[GAM] GeC [P4_2/mnm, No. 136], at the lattice parameters of SiC (remark: without LO-TO splitting): highest zone-center phonon frequency = 975 cm⁻¹
[GGA-PBEsol] Au3PSe4 [I-42m, No. 121] (remark: without LO-TO splitting): highest zone-center phonon frequency = 320 cm⁻¹
[SevenNet-l3i5 (machine-learned potential)] In3Ga3AlAs7 [R3m, No. 160], at the lattice parameters of In3Ga3AlSb7 (remark: without LO-TO splitting): highest zone-center phonon frequency = 264 cm⁻¹
[GGA-PBEsol] BeGaAlTe4 [I-4], +1.6% biaxial strain in the (001) plane (remark: without LO-TO splitting): highest zone-center phonon frequency = 454 cm⁻¹
[r²SCAN] Zn5S3SeTe [R3m] (remark: without LO-TO splitting): highest zone-center phonon frequency = 334 cm⁻¹
[r²SCAN] BaCaBeSb2 [Cmc2_1, No. 36], (100) plane strained biaxially by +1.6% (remark: without LO-TO splitting): highest zone-center phonon frequency = 348 cm⁻¹
[r²SCAN] Pb2CdSnSe4 [R3m, No. 160], -1.6% axial strain in the [0001] direction (remark: without LO-TO splitting): highest zone-center phonon frequency = 159 cm⁻¹
[WC] Cs2AgRhH6 [P-3m1, No. 164] (remark: without LO-TO splitting): highest zone-center phonon frequency = 1818 cm⁻¹
[Hartree-Fock] LaNbO4 [P4/nbm, No. 125] (remark: without LO-TO splitting): highest zone-center phonon frequency = 878 cm⁻¹ [measured: LaNbO4 (C2/c): highest zone-centre phonon 803 cm⁻¹ (at room temperature, by Raman spectroscopy, on a polycrystal)]
[GGA-PBEsol] V6WO12 [R-3] (remark: without LO-TO splitting): highest zone-center phonon frequency = 674 cm⁻¹
[GGA-PBEsol] Ba2OsH6 [Fm-3m, No. 225] (remark: without LO-TO splitting): highest zone-center phonon frequency = 1852 cm⁻¹
[GGA-PBEsol] HfTi2CuAu2Al3 [Amm2, No. 38] (remark: without LO-TO splitting): highest zone-center phonon frequency = 352 cm⁻¹